Simulation summary

[hybrid DFT (HSE06)] potassium manganese chromium selenide (KMnCrSe2) (I-4m2): volume = 24.7 A^3/atom
[DFT (r2SCAN)] CuMn2F6 (C2) (remark: the magnetic order is undecided): magnetic moment = 0.63 μ_B/atom
[DFT (r2SCAN)] Rb-Ba-Bi compound Rb2Ba2Bi3 (I2_13): crystallographic density Dx = 5.55 g/cm³, formation energy ΔEcp relative to the most competing phases = 180 meV/atom, cohesive energy of the solid = 2.44 eV/atom, density of states at the Fermi level = 0.33 per eV per atom
[DFT (r2SCAN)] barium rhodium zinc phosphide (Ba2Rh3ZnP4) (C222): E_f = -0.93 eV/atom
[hybrid DFT (HSE06)] BaSrHg2O4 (P-3m1): theoretical band gap = 3.97 eV
[r2SCAN+rVV10] sodium bismuth arsenide (Na2BiAs) (P2_1/c): magnetic moment = 0.00 μ_B/atom
[hybrid DFT (HSE06)] strontium aluminum tantalum oxide (SrAlTaO5) (Cmme): E_f = -3.02 eV/atom
[DFT (r2SCAN)] CsCuO (Cmcm): volume = 26.1 A^3/atom [experiment: volume 25.60 Å³/atom (diffraction)]
[r2SCAN+U] lithium iron oxide (Li5Fe2O7) (Cc): E_f = -1.70 eV/atom
[DFT (r2SCAN)] SrBe2As2 (P-3m1), no spin: volume = 19.1 A^3/atom
[hybrid DFT (HSE06)] zincblende MnO: theoretical Eg^dir = 1.99 eV, crystallographic density Dx = 4.49 g/cm³ [experiment: MnO (Fm-3m): density 5.37 g/cm³ (296 K)]
[DFT (PBE)] barium boride (BaB6) (Pm-3m): magnetic moment = 0.00 μ_B/atom
[HSE06 with spin-orbit coupling] zinc indium selenide (ZnIn2Se4) (I-4): theoretical band gap = 1.83 eV [experiment: band gap 1.82 eV (defect chalcopyrite, photoelectric)]
[DFT (r2SCAN)] barium cobalt ruthenium hydride (BaCoRuH6) (Cc): E_f = -0.25 eV/atom
[DFT (r2SCAN)] yttrium nickel aluminum silicide (Y3Ni2Al2Si2) (Amm2): magnetic moment = 0.00 μ_B/atom
[DFT (r2SCAN)] SrCaCo4As4 (Cmmm): E_f = -0.59 eV/atom